DFT results

Compound, Space group, Theory, Bulk modulus [GPa], lab value
LaAgSi₂, Cmcm, DFT-r2SCAN, 93, -
AgFeMo₂O₈, P2/c, r2SCAN+rVV10, 122, -
TiNb2Te6, C2/m, r2SCAN+D4, 27, -
La2HfO5, Pnma, DFT-r2SCAN, 123, -
SrGaGeH, P3m1, r2SCAN+rVV10, 55, -
CsPdTe, C2/m, DFT-r2SCAN, 19, -
YB₃O₆, Ibam, DFT-r2SCAN, 155, -
La6AlSi2, Immm, DFT-r2SCAN, 42, -
perovskite NdMnO₃, -, DFT-r2SCAN, 171, -
scheelite-type YVO₄, -, DFT-r2SCAN, 155, "bulk modulus = 138 GPa (powder, high-pressure XRD)"
La₂Ni₂Zn, Immm, r2SCAN+rVV10, 78, -
CsHgHF6, Cm, DFT-r2SCAN, 18, -